Formula; Symmetry; System; observed; Method; Remark; Result
Be4CoAl; No. 216; -; -; hybrid DFT (HSE06); -; "calculated maximum gap around the Fermi energy 0.671 eV; calculated energy separation between the highest filled and lowest empty states 0.671 eV"
Bi2SbGaTe6; -; nanosheet; -; hybrid DFT (HSE06); doubtful: the cells may differ in a second way, such as a distortion that only some of them made, so their differences needn't come from the stated change; calculated maximum gap around the Fermi energy 0.646 eV
Mg2NiO3; No. 164; neutral O vacancy (VO) (next to 3 Mg and 3 Ni), 54 atoms per supercell; -; M05-2X; -; "calculated maximum gap around the Fermi energy 3.820 eV; calculated energy separation between the highest filled and lowest empty states 0.000 eV; net spin magnetization integrated over the cell 16 μB; largest single-site spin moment (m_max) 1.766 μB"
PdCuGaO4; Imma; neutral Cu vacancy, 28-atom cell; -; DFT (r2SCAN); -; "calculated maximum gap around the Fermi energy 0.225 eV; calculated energy separation between the highest filled and lowest empty states 0.000 eV"
CaMgRuH6; No. 216; Sr substitutional on Mg (SrMg), 1 out of 8; -; hybrid DFT (HSE06); -; "calculated maximum gap around the Fermi energy 4.098 eV; calculated energy separation between the highest filled and lowest empty states 4.098 eV"
WCl4; No. 12; -; -; GW (G₀W₀@r2SCAN); doubtful; calculated maximum gap around the Fermi energy 1.438 eV
CuBSSe; No. 24; Si substitutional on B (SiB), 1 out of 10; -; r2SCAN+rVV10; -; "calculated maximum gap around the Fermi energy 1.621 eV; calculated energy separation between the highest filled and lowest empty states 0.000 eV"
LaSe2; No. 14; S substitutional on Se (SSe) (next to 1 Se), 1 out of 16; LaSe2 (P21/c): band gap 1.06 eV (film, optical transmission); hybrid DFT (HSE06); -; "calculated maximum gap around the Fermi energy 0.902 eV; calculated energy separation between the highest filled and lowest empty states 0.902 eV"
Mg2Cd2Se3Te; No. 5; -; -; hybrid DFT (HSE06); -; "calculated maximum gap around the Fermi energy 2.358 eV; calculated energy separation between the highest filled and lowest empty states 2.358 eV"
scheelite-type KReO4; -; neutral Re vacancy (VRe), 24 atoms per supercell; -; LDA+SOC; -; "calculated maximum gap around the Fermi energy 2.063 eV; calculated energy separation between the highest filled and lowest empty states 0.157 eV"
CsCaMnCl6; No. 5; neutral Cs interstitial (Cs_i), 27 atoms per supercell; -; DFT (PBEsol); -; "calculated maximum gap around the Fermi energy 0.951 eV; calculated energy separation between the highest filled and lowest empty states 0.000 eV"
CaMgF4; C2/c; neutral Mg vacancy, 24-atom cell; -; HSE12s; -; "calculated maximum gap around the Fermi energy 7.148 eV; calculated energy separation between the highest filled and lowest empty states 1.335 eV; net spin magnetization integrated over the cell 2 μB; largest single-site spin moment (m_max) 0.912 μB"
RaMn2O3; No. 12; neutral O interstitial (O_i), 36 atoms per supercell; -; hybrid DFT (HSE06); -; "calculated maximum gap around the Fermi energy 2.252 eV; calculated energy separation between the highest filled and lowest empty states 2.252 eV; net spin magnetization integrated over the cell 0.000 μB; largest single-site spin moment (m_max) 4.287 μB"
CaMg2Al2N4; Cm; -; -; hybrid DFT (HSE06); -; "calculated maximum gap around the Fermi energy 3.406 eV; calculated energy separation between the highest filled and lowest empty states 3.406 eV"
InGa7TeSe7; No. 1; neutral Se vacancy (VSe) (site 5 of 7), 32 atoms per supercell; -; r2SCAN0; -; "calculated maximum gap around the Fermi energy 1.400 eV; calculated energy separation between the highest filled and lowest empty states 1.400 eV"
Mg2Cd2ZnS5; No. 8; -; -; hybrid DFT (HSE06); -; "calculated maximum gap around the Fermi energy 3.079 eV; calculated energy separation between the highest filled and lowest empty states 3.079 eV"
B8 MgTe; -; -; MgTe (F-43m): band gap 3.6 eV; r2SCAN+SOC; -; "calculated maximum gap around the Fermi energy 1.119 eV; calculated energy separation between the highest filled and lowest empty states 1.119 eV"
chalcopyrite AgGaSe2; -; Ru substitutional on Ga (RuGa), 1 out of 10; undoped AgGaSe2 (chalcopyrite, I-42d): band gap 1.83 eV (300 K); hybrid DFT (HSE06); -; "calculated maximum gap around the Fermi energy 0.650 eV; calculated energy separation between the highest filled and lowest empty states 0.650 eV; net spin magnetization integrated over the cell 1 μB; largest single-site spin moment (m_max) 0.704 μB"
PbTi2SnO6; No. 38; -; -; DFT-LDA; -; "calculated maximum gap around the Fermi energy 1.335 eV; calculated energy separation between the highest filled and lowest empty states 1.335 eV"
MgVO3; No. 63; -; -; LAK; -; "calculated maximum gap around the Fermi energy 1.969 eV; calculated energy separation between the highest filled and lowest empty states 1.950 eV"
Pb7SSe4Te2; No. 107; neutral Se vacancy (VSe) (site 4 of 4), 28 atoms per supercell; -; GAM; -; "calculated maximum gap around the Fermi energy 0.253 eV; calculated energy separation between the highest filled and lowest empty states 0.253 eV"
CsLiZrF6; No. 149; neutral Li interstitial (Li_i), 27 atoms per supercell; -; hybrid DFT (HSE06); -; "calculated maximum gap around the Fermi energy 6.858 eV; calculated energy separation between the highest filled and lowest empty states 1.540 eV; net spin magnetization integrated over the cell 1 μB; largest single-site spin moment (m_max) 0.694 μB"
stishovite (SiO2); No. 136; Se substitutional on Si (SeSi), doped with 12.5% selenium; undoped SiO2 (P42/mnm): optical gap 8.75 eV (single crystal, 290 K, optical absorption threshold); hybrid DFT (HSE06); -; "calculated maximum gap around the Fermi energy 4.292 eV; calculated energy separation between the highest filled and lowest empty states 4.292 eV"
ilmenite-type ZnTiO3; -; Cd substitutional on Zn (CdZn), doped with 25% cadmium; undoped ZnTiO3 (R-3): band gap 3.1 eV; GW (G₀W₀@r2SCAN); -; "calculated maximum gap around the Fermi energy 5.053 eV; calculated energy separation between the highest filled and lowest empty states 5.053 eV"